Calculated properties

formula & symmetry & system & functional & remark & result & measured \\
\hline
malayaite (SnCaSiO$_5$) & - & - & vdW-DF-cx & - & mean atomic volume 12.3 A^3/atom & volume = 12.17 Å³/atom (diffraction) \\
orthorhombic silicon diselenide & - & structure relaxed with r2SCAN+rVV10 & r²SCAN+rVV10 with independent particles and HSE06's gap, where absorption reaches 1 per μm & by direct transitions alone, 0.82 eV above the indirect gap & calculated optical bandgap 3.45 eV & SiSe2 (phase not stated): band gap = 2.4 eV \\
chalcopyrite-type zinc tin antimonide & - & - & B3LYP & - & cell parameter a 6.431 angstrom; cell parameter along the c axis 12.897 angstrom & a = 6.273, c = 12.546 Å (chalcopyrite, 298 K) \\
inverse Heusler CoFe$_2$Si & F-43m & - & revTPSS & - & cell parameter a 5.534 angstrom & a = 5.64 Å (polycrystal, 295 K, powder X-ray diffraction) \\
YAP (yttrium orthoaluminate) & - & - & DFT-PBEsol & - & isotropic shear modulus 118 GPa; polycrystalline Young's modulus E 297 GPa; Poisson coefficient ν in the isotropic approximation 0.256; second-order elastic constant C$_{11}$ 307 GPa; second-order elastic constant C$_{12}$ 134 GPa; second-order elastic constant C$_{13}$ 132 GPa & - \\
CsInTe2 & C2/c & - & vdW-DF2 & - & formation enthalpy -0.79 eV per atom & - \\
C11b CuHf$_2$ & - & - & optB86b-vdW & - & mean atomic volume 18.3 A^3/atom & volume = 18.64 Å³/atom (diffraction) \\
Fe$_7$C$_3$ & Pnma & - & OFR2 & - & formation enthalpy 0.05 eV per atom & - \\
C15 Co$_2$Zr & Fd-3m & - & B3LYP & - & formation enthalpy -0.16 eV per atom & formation enthalpy = -107 kJ/mol, or -0.371 eV/atom (298 K, direct synthesis calorimetry) \\
marcasite-type osmium diphosphide & - & - & vdW-DF3-opt2 & - & formation enthalpy -0.55 eV per atom & formation enthalpy = -33 kcal/mol, or -0.477 eV/atom (298 K) \\
chalcopyrite FeAgSe$_2$ & I-42d & - & HSEsol & - & μ$_{spin}$(Fe) 3.68 μ_B & - \\
Ru$_3$Ba$_4$O$_{10}$ & Cmce & - & DFT-HSE06 & - & second-order elastic constant C$_{33}$ 158 GPa; second-order elastic constant C$_{44}$ 53.4 GPa; second-order elastic constant C$_{66}$ 45.4 GPa & - \\